RhSrBaGe in No. 160 was studied in r2SCAN meta-GGA, where its ΔHf equals -0.57 eV/atom.
NaBrF6 in No. 166 was studied in DFT-LDA, where its lowest q = 0 optical phonon frequency ν_opt (minus sign if imaginary) equals -135.9 1/cm.
In6Pd in No. 123 was studied in r2SCAN meta-GGA, where its near-Fermi-level density of states (DOS, window half-width ≈ 0.2 eV) equals 0.463 states/eV per atom.
Within DFT (PBEsol), Sn3Bi2Sb6 in No. 160 is found to have a near-Fermi-level density of states (DOS, window half-width ≈ 0.4 eV) of 0.405 states/eV per atom.
ZrBaN2 in No. 129 was studied in r2SCAN+rVV10, where its directionally averaged hole effective mass (harmonic mean) equals 0.533 mₑ.
Within GW (G0W0 from r2SCAN), CTe2 in No. 60 (-1.6% biaxial strain in the (001) plane) is found to have a computed E_gap of 2.14 eV.
Within HSE12s, ZrN in No. 189 is found to have a computed E_gap of 0.00 eV. As measured, ZrN (Fm-3m) has a band gap of 0 eV (a metal, no gap).
ScSCl in No. 160 was studied in M06-HF, where its computed lowest direct band-gap energy E_dir equals 9.322 eV.
Within MS-B86bl, CH6F6N3Bi in R-3m is found to have a computed lowest direct band-gap energy E_dir of 1.440 eV.
Within DFT (PBEsol), La2TaPt4Si3 in P-4m2 is found to have a C33 of 211.3 GPa, a C44 of 66.04 GPa, a Hill-averaged Poisson ratio of 0.356, an aggregate compressional wave velocity VP of 4.399 km/s, a transverse sound velocity vt of the polycrystalline aggregate of 2.080 km/s and a Debye temperature (elastic) of 263.1 K.
Cu5MnSb in No. 123 was studied in DFT (PBEsol), where its density equals 8.285 g cm⁻³, its mean nearest-neighbor separation equals 2.549 Å, its lattice constant a equals 3.567 Å, its lattice parameter c equals 7.791 Å and its ⟨d⟩ from the Sb site to its 8 NNs equals 2.710 Å.
ZnCa2O3 in No. 164 was studied in sX-LDA, where its V/N equals 11.7 Å^3/atom.
In4Mn8TiTa3 in No. 221 was studied in PET-OMat-S (machine-learned potential), where its lowest q = 0 optical phonon frequency ν_opt (minus sign if imaginary) equals 84.54 1/cm.
Al3Y4N7 in No. 160 was studied in CAM-B3LYP+SOC, where its computed lowest direct band-gap energy E_dir equals 4.890 eV.
C6H15Cl3CuN2O in No. 33 (at 0.5 GPa) was studied in rVV10, where its maximum atom-resolved spin moment equals 0.560 μ_B.
PtRh2Mo in No. 25 (+0.75% uniaxial strain along [010]) was studied in r2SCAN meta-GGA, where its d_max from Mo to its first coordination shell equals 2.781 Å and its average transverse strain equals -0.230 %.
GaInMg5Ca in No. 15 was studied in DFT-LDA (remark: doubtful: the k-mesh, or the interpolation on it, may be too coarse), where its V/N equals 22.9 Å^3/atom.
Within DFT (PBEsol), Co2Lu2O3Se2 in No. 139 (remark: not the ground state) is found to have a density of 8.642 g cm⁻³, a mean nearest-neighbor separation of 2.182 Å, a lattice constant a of 3.788 Å, a lattice parameter c of 18.04 Å and a ⟨d⟩ from the Co site to its 2 NNs of 1.894 Å.
AlGa2As3 in No. 36 (Cmc21 order with 33% unlike pairs) was studied in MACE-MPA-0 (machine-learned potential), where its Debye temperature (elastic) equals 309.9 K.
Within DFT (PBEsol), Al8P5Bi3 in Amm2 is found to have a ΔHf of -0.23 eV/atom.
GeSb2Te4 in No. 119 was studied in optB88-vdW, where its V/N equals 33.6 Å^3/atom.
Within DD-r2SCANH, InAl5As4P2 in P3m1 (at 4 GPa) is found to have an E_onset (α = 10 μm⁻¹) of 3.758 eV, a reflectivity at 589 nm of 24.68 %, a refractive index n (λ = 589 nm) of 2.975, an imaginary part of the refractive index at 589 nm of 0.000, a refractive index n (λ = 193 nm) of 2.156 and an imaginary part of the refractive index at 193 nm of 3.089.
Within HSE06 hybrid DFT, SnCd3Te4 in No. 221 (+1.5% shear strain between [110] and [001]) is found to have a computed E_gap of 0.00 eV.
Within DFT (PBEsol), AgPd2RhMg4 in No. 166 (+3% biaxial strain in the (0001) plane, other dimensions held) is found to have a near-Fermi-level density of states (DOS, window half-width ≈ 0.2 eV) of 0.437 states/eV per atom, an E_strain of 20.03 meV/atom and a mean biaxial stress (tension positive) of 6.370 GPa.